Simulation summary

Q: What does GGA-PBEsol give for AgNi2AlO4 (space group I-42m) (+1.2% biaxial strain in the (110) plane)?
A: The volume is 11.6 Å³/atom.

Q: What does MACE-MPA-0 (machine-learned potential) give for GeHfO8Ti2 (space group Cmm2)?
A: The volume is 10.9 Å³/atom.

Task: estimate the optB88-vdW result for HfMoS8Sn2 (space group C2/m).
Answer: volume 23.3 Å³/atom

Q: What does mBEEF give for AlCuHfNi (space group F-43m)?
A: The volume is 13.9 Å³/atom.

Task: estimate the r²SCAN result for ordered Ta0.5Nb1.5Ni (space group Fmm2).
Answer: volume 15.5 Å³/atom

Task: estimate the HSE06 result for AuCuPdSn2 (space group P3m1).
Answer: volume 18.9 Å³/atom

Q: What does r²SCAN give for AgAuBa2Sb2 (space group Pc) (uniaxial strain ε = +1% along [100])?
A: The volume is 31.8 Å³/atom.

Task: estimate the r²SCAN result for Ag2CdGeS3Se (space group Cm).
Answer: volume 23.8 Å³/atom

Task: estimate the GGA-PBEsol result for Ga2Pt2Zn (space group P-3m1).
Answer: volume 16.0 Å³/atom

Q: What does PET-MAD-S 1.6 (machine-learned potential) give for AsIn5P3Sb (space group Cm) ((001) biaxial strain, ε = +0.75%)?
A: The volume is 28.1 Å³/atom.

Q: What does PBEsol+D3 give for AgAu2CaZn2 (space group P-3m1)?
A: The volume is 17.7 Å³/atom.

Q: What does GGA-PBEsol give for KLiS2Sn (space group C2/m) (at 2 GPa)?
A: The volume is 23.4 Å³/atom.

Q: What does PET-OMat-S (machine-learned potential) give for CdMg3O4 (space group R-3m)?
A: The volume is 10.6 Å³/atom.

Task: estimate the HSE06 result for BaIrRhO6 (space group P312).
Answer: volume 14.8 Å³/atom

Task: estimate the GGA-PBEsol result for AlGaInN3 (space group P3m1) (uniaxial strain ε = -1% along [0001]).
Answer: volume 12.3 Å³/atom

Task: estimate the rev-vdW-DF2 result for AsGaIn2Sb2 (space group P3m1) ((0001) biaxial strain, ε = +1.5%) (remark: doubtful: the cell isn't fully relaxed).
Answer: volume 32.8 Å³/atom

Task: estimate the r²SCAN result for W2SeO5 (space group I4/mmm).
Answer: volume 15.6 Å³/atom

Q: What does GGA-PBEsol give for GaGeInTe3 (space group P3m1)?
A: The volume is 26.5 Å³/atom.

Task: estimate the GGA-PBEsol result for La2P2PdPt (space group P-6m2).
Answer: volume 20.5 Å³/atom

Q: What does GGA-PBEsol give for NaO2Sc (space group R-3m)?
A: The volume is 14.1 Å³/atom.

Task: estimate the GGA-PBEsol result for ordered Mg0.5Zn0.5Cu (space group P4/mmm).
Answer: volume 13.5 Å³/atom

Task: estimate the SG4 result for PdV8 (space group I4/mmm).
Answer: volume 13.2 Å³/atom

Q: What does LDA give for AgY (space group Pm-3m)?
A: The volume is 22.1 Å³/atom.
As measured, it has a volume of 23.52 Å³/atom (diffraction).

Task: estimate the AM05 result for CrNb3Ru4 (space group Im-3m).
Answer: volume 14.8 Å³/atom

Q: What does HSE06 give for TaNbAs4 (space group P1)?
A: The volume is 17.8 Å³/atom.

Task: estimate the LDA result for LaRh2GaGe (space group I4mm).
Answer: volume 17.9 Å³/atom

Task: estimate the vdW-DF3-opt1 result for GeTe2Zn (space group P3m1).
Answer: volume 27.9 Å³/atom

Task: estimate the WC result for AgAuCs2S4Ti (space group C222) (at 1.5 GPa).
Answer: volume 25.5 Å³/atom

Q: What does r²SCAN give for O4SnZr (space group Cmmm) (1/1 SL)?
A: The volume is 12.5 Å³/atom.

Q: What does LDA give for LaNbO4 (space group P2/c)?
A: The volume is 13.2 Å³/atom.
Experiment gives LaNbO4 (C2/c) a volume of 13.95 Å³/atom (diffraction).

Task: estimate the r²SCAN result for AsISr2 (space group R-3m).
Answer: volume 36.2 Å³/atom

Task: estimate the GGA-PBEsol result for Al4NiSc3 (space group Im-3m).
Answer: volume 17.3 Å³/atom